ordered Mg<sub>0.75</sub>Hg<sub>0.25</sub>O (Pmm2) by PBEsol => elastic-constant Debye temperature T<sub>D</sub> 279.5 K
TaNb<sub>2</sub>Mo<sub>3</sub> (P4/mmm), lattice parameters set to TaW<sub>2</sub>Mo<sub>3</sub> values by HSE06 => average DOS within approximately ±0.2 eV of the Fermi level 0.545 states/eV per atom
CaZnP (C2/m), +3% uniaxial strain parallel to [010] by HSE12s => computed min. direct gap 1.157 eV, strain energy E<sub>s</sub> 4.595 meV per atom, axial stress under uniaxial loading (tensile positive) 2.164 GPa
TaNbSi (Fmmm) by vdW-DF3-opt1 => computed E<sub>gap</sub> 0.00 eV
Zr<sub>3</sub>Ru<sub>6</sub>Sn<sub>2</sub>Ge (Immm) by HSE06 => computed E<sub>gap</sub> 0.52 eV
monoclinic copper germanium sulfide (Cc), -0.8% uniaxial strain parallel to [001] by HSE06 => computed E<sub>gap</sub> 1.28 eV [experimental value: unstrained Cu2GeS3 (Cc): band gap = 1.65 eV (powder, 295 K, quantum-efficiency edge)]
CrB-type niobium monoboride, ε<sub>biax</sub> = +3% in the (010) plane by PET-OMat-S (machine-learned potential) => strain energy E<sub>s</sub> 34.22 meV per atom, average in-plane normal stress (+ tensile, − compressive) 15.22 GPa
InGa3PSb2As (Pmm2) by HSE06 => computed E<sub>gap</sub> 0.47 eV
Al<sub>2</sub>Y (I4/mmm) by r²SCAN => formation enthalpy -0.27 eV/atom [experimental value: Al2Y (Fd-3m): formation enthalpy = -160 kJ/mol (give or take 0.026, at 298 K, by high-temperature Calvet calorimetry)]
Cd3AsBr3 (Pm, no. 6) by PBEsol => transverse sound velocity v<sub>t</sub> of the polycrystalline aggregate 1.146 km/s, elastic-constant Debye temperature T<sub>D</sub> 118.5 K
zinc blende ZnS (F-43m) by HSE06 => computed E<sub>gap</sub> 3.24 eV [experimental value: band gap = 3.6 eV (sphalerite)]
ordered InP<sub>0.2</sub>As<sub>0.8</sub> (I-4m2) by r2SCAN+D3(BJ) => formation enthalpy -0.37 eV/atom
Ba<sub>2</sub>N<sub>2</sub>F (C2/c), ε<sub>biax</sub> = +2% in the (001) plane by HSE06 (remark: doubtful: a missing or small moment may come from starting with too little spin, or none) => computed E<sub>gap</sub> 0.00 eV
InGaAl3As5 (Imm2) by PET-MAD-S 1.6 (machine-learned potential) => min. optical phonon freq. at Γ (imag. as negative) 53.77 1/cm
CsCu<sub>2</sub>BiCl<sub>6</sub> (R-3), -3% uniaxial strain parallel to [0001] by HSE06 => computed min. direct gap 3.516 eV
Ca<sub>2</sub>MgO<sub>3</sub> (P-3m1) by r²SCAN => computed E<sub>gap</sub> 4.60 eV
TiMoAuAl (Pmmm) by r²SCAN => V/N 15.6 Å³ per atom
Mg<sub>7</sub>In (Fm-3m) by HSE06 => computed E<sub>gap</sub> 0.00 eV
NaOsF6 (R-3m) by PBEsol => hole effective mass m<sub>h</sub>* harmonically averaged over directions 5.181 m0, highest spin magnetic moment among all atomic sites 1.583 μ_B
Cd<sub>3</sub>Mg<sub>3</sub>S<sub>2</sub>Se<sub>4</sub> (P-3m1) by PET-OMat-S (machine-learned potential) => bulk elastic modulus 65 GPa
ScS (scandium monosulfide) (P-6m2), lattice parameters set to ScSe values by optB88-vdW => average DOS within approximately ±0.2 eV of the Fermi level 1.554 states/eV per atom, average Fermi velocity 1.903 10⁵ m/s
AgCoP (F-43m), lattice parameters set to RhCoP values by SCAN+rVV10 => computed E<sub>gap</sub> 0.00 eV
Mg2ZnTe3 (P-3m1) by PBEsol => formation enthalpy -0.57 eV/atom
ordered Hg<sub>0.125</sub>Zn<sub>0.875</sub>Te (P3m1) by Stillinger-Weber (force field) => elastic stiffness coefficient c<sub>44</sub> 17.01 GPa, isotropic Poisson ratio (VRH) 0.331, polycrystalline longitudinal sound velocity 3.543 km/s, transverse sound velocity v<sub>t</sub> of the polycrystalline aggregate 1.782 km/s, elastic-constant Debye temperature T<sub>D</sub> 193.7 K